B-Ta2O5 [C2/c], at 3 GPa
functional: r2SCAN meta-GGA
static k value: 31.3
observed: Ta2O5 (amorphous) at ambient pressure: static permittivity = 25

Ac2SeSBr2 [P-4m2], +1.5% biaxial strain in the (001) plane, other dimensions held
functional: r2SCAN meta-GGA
static k value: 14.4

hafnium zirconium sulfide (Hf2ZrS6) [Cm, no. 8], +1% strain applied along the [100] axis
functional: GGA-PBEsol
remark: doubtful
static k value: 37.1

ordered La2Se1.5S0.5Po [Cm, no. 8]
functional: r2SCAN meta-GGA
static k value: 16.5

GaTlMg2Li2O6 [C2, no. 5], under biaxial strain of +1.5% in the (001) plane
functional: r2SCAN meta-GGA
static k value: 22.2

Mg4CsPAs2 [P4/mmm, no. 123], +2% biaxial (100) strain at constant perpendicular cell length
functional: r2SCAN meta-GGA
static k value: 13.6

CdBaH2O2F2 [Pm, no. 6]
functional: r2SCAN meta-GGA
static k value: 10.4

MgZnCdSe2Te [P1]
functional: GGA-PBEsol
remark: doubtful
static k value: 9.9

KInC2O6 [R-3], +1.6% biaxial strain in the (0001) plane
functional: r²SCAN+D3(BJ)-ATM
static k value: 7.0

cesium lithium palladium fluoride (CsLiPdF6) [P312, no. 149]
functional: r²SCAN+D3(BJ)-ATM
static k value: 5.2

ordered In0.4Ga0.2Al0.4N [Imm2, no. 44]
functional: GGA-PBEsol
remark: doubtful
static k value: 11.0

ZrSiO4 [I41/amd], +1.5% biaxial strain in the (110) plane
functional: r2SCAN meta-GGA
static k value: 13.1
observed: unstrained ZrSiO4 (zircon, I41/amd): static permittivity = 12 (ceramic, approximate value)

calcium cadmium oxide (CaCdO2) [R-3m, no. 166]
functional: GGA-PBEsol
static k value: 16.2

orthorhombic LaScO3 [Pnma], -0.8% biaxial strain in the (001) plane
functional: r2SCAN meta-GGA
static k value: 29.3
observed: unstrained LaScO3 (Pnma): static permittivity = 30 (298 K)

SnNa2TeO6 [R3, no. 146], +2% strain applied along the [0001] axis
functional: r²SCAN+D3(BJ)-ATM
static k value: 7.4

bismuth oxide (Bi4O7) [P-1, no. 2], under biaxial strain of -3% in the (100) plane
functional: r2SCAN meta-GGA
static k value: 32.7

gamma-Sr2GeSe4, -2.25% biaxial (001) strain at constant perpendicular cell length
functional: GGA-PBEsol
static k value: 12.1

yttrium indium vanadium oxide (YInV2O8) [I-4, no. 82]
functional: GGA-PBEsol
static k value: 19.1

Ba3STe2 [P-3m1, no. 164]
functional: GGA-PBEsol
static k value: 13.8

orthorhombic perovskite InYO3
functional: r²SCAN+D3(BJ)
static k value: 35.5
observed: InYO3 (P63cm): static permittivity = 10 (295 K, impedance spectroscopy)

ordered Ba3Mg0.5Zn0.5O4 [R32, no. 155]
functional: r²SCAN+D4
static k value: 24.8

ordered In0.25Ga0.5Al0.25As0.25P0.75 [Cm, no. 8]
functional: GGA-PBEsol
remark: doubtful
static k value: 13.1

cesium sodium lanthanum iodide (CsNa2LaI6) [R3, no. 146]
functional: r2SCAN meta-GGA
static k value: 6.8

scandium indium aluminum nitride (Sc2InAl3N6) [Pm, no. 6]
functional: GGA-PBEsol
static k value: 33.6